{"formula": "cadmium indium sulfide", "sg": "Fd-3m, No. 227", "xc": "r2SCAN+rVV10", "static dielectric constant κ": 12, "experiment": "static permittivity = 17"}
{"formula": "Li2SO4·H2O", "sg": "P2_1, No. 4", "xc": "DFT (LDA)", "static dielectric constant κ": 5, "experiment": "static permittivity = 10.3 (298 K, component 22)"}
{"formula": "B1 sodium bromide", "xc": "RPBE", "static dielectric constant κ": 9, "experiment": "static permittivity = 6.1 (B1, at 2 MHz)"}
{"formula": "Gd-211 (Gd211)", "xc": "BLYP", "static dielectric constant κ": 28, "experiment": "static permittivity = 16 (ceramic, microwave frequency)"}
{"formula": "dolomite calcium magnesium carbonate", "xc": "HSE06+D3", "static dielectric constant κ": 7, "experiment": "static permittivity = 6.8 (dolomite)"}
{"formula": "rhombohedral antimony telluride", "xc": "HSEsol", "static dielectric constant κ": 186, "experiment": "static permittivity = 168 (trigonal, in the basal plane)"}
{"formula": "ZnCa2Si2O7", "sg": "P-42_1m, No. 113", "xc": "PBE0", "static dielectric constant κ": 12, "experiment": "static permittivity = 11 (polycrystal, microwave measurement)"}
{"formula": "spinel cadmium chromium sulfide", "sg": "Fd-3m, No. 227", "xc": "BLYP", "static dielectric constant κ": 14, "experiment": "static permittivity = 9.79 (spinel, 300 K)"}